{"formula": "intermetallic MnAu2", "sg": "Cmmm", "lab value": "MnAu2 (tetragonal, I4/mmm): ordered moment = 3.04 μB (for Mn, 290 K), saturation moment per atom = 1.16 μB (in a saturating field, field-induced ferromagnetic state, extrapolated to infinite field and 0 K, magnetization)", "xc": "DFT-PBE", "largest atom-resolved magnetic moment [μ_B]": 3.94, "magnetic polarization J [T]": 0.92, "Fermi-level spin polarization magnitude [%]": 42, "energy of the lowest non-ferromagnetic order relative to the ferromagnetic state [meV per magnetic atom]": 43}
{"formula": "TiFeCoSi (titanium iron cobalt silicide)", "sg": "P4/nmm", "lab value": "TiFeCoSi (F-43m): saturation moment per atom = 0.3108 μB (magnetometry)", "xc": "DFT (r2SCAN)", "largest atom-resolved magnetic moment [μ_B]": 1.09, "magnetic polarization J [T]": 0.25, "Fermi-level spin polarization magnitude [%]": 100, "energy of the lowest non-ferromagnetic order relative to the ferromagnetic state [meV per magnetic atom]": 36}